DFT results

Crystal, Symmetry, Case, measured, Method, Result
Nb₁₄WFe, P4/mmm, "neutral antisite Fe on the Nb sublattice (site 1 of 5), 32-site supercell", -, r²SCAN, mean density of states in a window of roughly ±0.4 eV centred on EF 1.050 states/eV per atom
Ti2Cu3Si, P63/mmc, "(10-10) surface, 12.6 Å film", -, r²SCAN, magnetization M 0.5 μB/atom
1T-CrTe₂, -, -, saturation moment per atom 0.7 μB (magnetisation), PBEsol, magnetization M 0.8 μB/atom
Nb₃Se₂, -, two-dimensional (2D) nanosheet, -, LDA, workfunction 4.3 eV